DFT results

In₃GaP₄ (Amm2) by GLLB-SC → calculated smallest direct gap 1.299 eV [experiment: In0.75Ga0.25P (P63mc): band gap = 1.6 eV (nanostructure, 10 K, photoluminescence assigned to band-to-band emission)]
C₁₂H₁₂S₄ (P2₁/c), P = 4 GPa by r2SCAN+D3(BJ) → longest distance from H to its first shell of neighbours 1.093 Å, change in volume -14.74 %
Ca4Se3 (R-3m), +0.5% biaxial strain in the (11-20) plane by r²SCAN → volume 29.3 Å³/atom
Ag2BiGaS4 (I-42m) by MACE-MPA-0 (machine-learned potential) (remark: without LO-TO splitting) → highest zone-center phonon 293 cm-1
CoAgAl (P3m1) by HSE06 (remark: doubtful) → formation energy -0.03 eV/atom
Au₅In (P-62m) by r2SCAN+D4 (remark: doubtful: it includes the strain energy of another functional's geometry) → formation energy -0.10 eV/atom
InBPSb (P3m1), -1.2% uniaxial strain parallel to [1-100] by PBEsol (remark: doubtful: the gap is so narrow that the bands may be crossed or inverted) → calculated smallest direct gap 0.461 eV
Na₆CrS₄ (P6₃mc) by HSE06 (remark: doubtful: it includes the strain energy of another functional's geometry) → formation energy -1.09 eV/atom
TaMnPd6 (P4/mmm) by MACE-MPA-0 (machine-learned potential) → shear modulus (Hill average) 87.22 GPa, Young's modulus (Hill average) 226.8 GPa, elastic constant C11 318.5 GPa, elastic constant C12 101.5 GPa, elastic constant C13 146.8 GPa, elastic constant C33 276.9 GPa
copper(I) dicyanamide (CuC₂N₃) (Cmcm), [001] axis strained by +2%, remaining dimensions unchanged by r2SCAN+D3(BJ) (remark: doubtful: it relaxed to a cell whose proportions differ from the given one's by over 8%) → hole mass (harmonic mean over directions) 1.104 m_e, energy relative to the unstrained cell 0.904 meV/atom, uniaxial stress, positive in tension 1.832 GPa
MoRu₂Ni (P4/mmm), [100] axis strained by +1.6%, remaining dimensions unchanged by OFR2 → density of states within about 0.2 eV of the Fermi level 0.688 states/eV per atom, mean Fermi velocity 4.451 10⁵ m/s
lead metastannate (PbSnO₃) (R-3), +4.5% uniaxial strain parallel to [1-100] by SevenNet-l3i5 (machine-learned potential) → volume 17.0 Å³/atom [experiment: unstrained PbSnO3 (Fd-3m): volume = 15.39 Å³/atom (diffraction)]